First-principles data

DFT-PBE gives the (001) face of tetragonal sodium tetrathiostannate (P4̄2₁c) (3.5 Å thick layer) an ionization potential of 5.6 eV. r²SCAN+rVV10 gives Se_Cl in monoclinic manganese(II) chloride (C2/m) (1/24 substitution) (remark: doubtful: it includes the strain energy of another functional's geometry) a substitutional energy of 2.4 eV. DFT-r2SCAN gives neutral V_Ta (site 1 of 2) in 6R-tantalum disulfide (24-site supercell) a density of states within about 0.4 eV of the Fermi energy of 0.485 states/eV per atom. MACE-MPA-0 (machine-learned potential) gives Cl substituting for Te in Cd3HgTe4 (P-43m) (1 in 16) a substitutional energy of -0.4 eV. DFT-PBE gives a (100)-cut slab of iridium monosilicide (roughly 8 angstroms thick) an a-axis length of 3.272 angstrom, a b-axis length of 6.312 angstrom, a mean NN distance of 2.389 angstrom and a distance between the outermost atomic planes of 7.292 angstrom. CHGNet 0.3.0 (machine-learned potential) predicts that cubic praseodymium (Fm3̄m) has a volume per atom of 37 Å^3/atom. Experimentally, Pr (P63/mmc) has a volume of 34.56 Å³/atom (diffraction). DFT-r2SCAN predicts that the (001) surface of In2MoO6 (P42/mnm) (14.4 Å film) has an electron affinity of 3.3 eV. DFT-PBE predicts that the (112̄0) face of trigonal AgCuBr₂ (P3m1) (4.2 Å thick layer) has an electron affinity of 3.6 eV. HSE06@PBE predicts that the (100) face of tetragonal YAgTe₂ (P4̄2₁m) (3.5 Å thick layer) has an ionization potential of 5.5 eV. r²SCAN+D3(BJ)-ATM gives the (110) face of monoclinic CuZr₂ (C2/m) (12.0 Å thick layer) (remark: doubtful: it includes the strain energy of another functional's geometry) a surface energy per unit area of 2.1 J/m2. DFT-r2SCAN predicts that the (010) surface of TlTaS3 (Pnma) (3.5 Å film) has an electron affinity of 5.0 eV. DFT-PBE predicts that the (100) face of orthorhombic MgCoO₂ (Pmn2₁) (4.9 Å thick layer) (remark: not the ground state) has a mean NN distance of 1.897 angstrom, a slab thickness between the outermost nuclei of 3.327 angstrom and a shortest interatomic contact of 1.851 angstrom.